## gamma-Mg2GeO4, (310) face
r2SCAN meta-GGA results
surface energy σ: 2.00 J/m²

## Na2CoFeO6 [C2/m]
r2SCAN meta-GGA results
density: 4.37 g/cm^3
decomposition energy ΔEd (compound minus competing phases): 106 meV per atom
cohesive energy Ec: 4.16 eV per atom
density of states at the Fermi energy: 0.13 per eV per atom

## PtGaSi2 [Cmce]
r2SCAN meta-GGA results
net magnetization: 0.00 μ_B/atom

## delafossite CuScO2 [R-3m]
HSE06 hybrid DFT results
computed VBM–CBM gap: 3.60 eV
experimental value: optical gap = 3.88 eV (3-layer polytype, powder, UV-vis absorption spectra)

## KNaTc2O6 [Fm-3m]
r2SCAN meta-GGA results
bulk modulus K: 207 GPa

## Mg3 Ni1 O20 Ru3 Sb1 U2 [Cmm2]
r2SCAN meta-GGA results
density: 6.61 g/cm^3
decomposition energy ΔEd (compound minus competing phases): 17 meV per atom
cohesive energy Ec: 5.43 eV per atom

## Mn4OF6 [P42/nmc]
HSE06 hybrid DFT results
net magnetization: 0.00 μ_B/atom

## fluorite-type MgF2 [Fm-3m]
r2SCAN meta-GGA results
elastic shear modulus: 40 GPa
E-modulus: 108 GPa
experimental value: MgF2 (P42/mnm): shear modulus = 54.7 GPa (298 K, ultrasonic pulse superposition), Young's modulus = 137 GPa

## Al1 Cu3 Ti2 [P63/mmc]
r2SCAN meta-GGA results
density: 6.24 g/cm^3
decomposition energy ΔEd (compound minus competing phases): -3 meV per atom
cohesive energy Ec: 4.38 eV per atom
density of states at the Fermi energy: 0.56 per eV per atom

## Ir2Zn3Sn5 [P3]
r2SCAN meta-GGA results
ΔEf: -0.18 eV per atom

## C3H [R-3m]
r2SCAN+rVV10 results
ΔEf: -0.02 eV per atom

## Ga1 Ni3 Si2 [P6/mmm], (0001) face, spin polarization neglected
r2SCAN meta-GGA results
surface energy σ: 1.80 J/m²